monoclinic AgInSn₃ (110) [C2/m], 12.7-Å-thick slab / HSE06 / density of states within about 0.2 eV of the Fermi level: 0.317 states/eV per atom
monoclinic Sc₃HfTiN₄ [C2/m] / r2SCAN / mean distance from Hf to its 6 nearest neighbours: 2.221 Å / mean distance from Ti to its 6 nearest neighbours: 2.200 Å
RbAuF6 [R-3], neutral F interstitial, 24-atom cell, from the pure elements / PBEsol+D3(BJ) (remark: doubtful: it includes the strain energy of another functional's geometry) / formation energy: 0.84 eV
monoclinic CaCdV₂O₇ [C2] / PBEsol / volume: 14.2 Å³ per atom
tetragonal Ta₅W₄Al (110) [P4/mmm], 4.6-Å-thick slab / HSE12s / calculated band gap: 0.00 eV
MoWCoNi2Si4 [Cm] / PET-OMat-S (machine-learned potential) / transverse speed of sound in a polycrystal: 2.664 km/s / elastic Debye temperature: 368.9 K
cubic Pd₅O₈ [F4̄3m] / PBEsol / bulk modulus: 129 GPa
NbW4Si10 [I4/mmm], As substituting for Si (site 3 of 5), 10% As / PBEsol / density of states within about 0.4 eV of the Fermi level: 0.233 states/eV per atom
monoclinic LaAg₄Zn₈ [C2/m] / PBEsol / lattice constant a: 10.50 Å / lattice constant b: 8.999 Å / lattice constant c: 5.407 Å
orthorhombic AgNCO [Cmcm] / MS0 / calculated widest gap near the Fermi level: 2.212 eV / calculated gap between filled and empty levels: 2.212 eV; vs expt.: optical gap 4.0 eV (optical)
orthorhombic Ag₂In [Cmcm] / PBEsol / volume: 18.3 Å³ per atom
Ca3Pd4Al4 [I-42m], neutral Pd vacancy, 33-atom cell, from the pure elements / PBEsol / formation energy: 1.67 eV
trigonal Na₂ThF₆ (112̄0) [P3̄1m], 11.3-Å-thick slab / HSE12+SOC (remark: doubtful: it includes the strain energy of another functional's geometry) / surface energy: 0.45 J/m²
tetragonal Ni₂AuSn [I4/mmm], point defect In_Sn, substitution level 1/8 / SevenNet-l3i5 (machine-learned potential) (remark: doubtful) / substitution energy: -0.08 eV
Cs2CaZn2SeS3 [Cm] / PET-OMAD-S+D3(BJ) (machine-learned potential) / shear modulus (Hill average): 22.00 GPa / Young's modulus (Hill average): 54.55 GPa / highest zone-centre vibration of the computed cell: 328.4 cm⁻¹ / energy of mixing from Cs2CaZn2S4 and Cs2CaZn2Se4 in the C2/m structure: 1.087 meV/atom / Poisson's ratio (Hill average): 0.240 / longitudinal speed of sound in a polycrystal: 3.767 km/s
trigonal Na₃CrCl₆ [P3̄1c] / r2SCAN+rVV10 / largest spin moment on one atom: 2.832 μB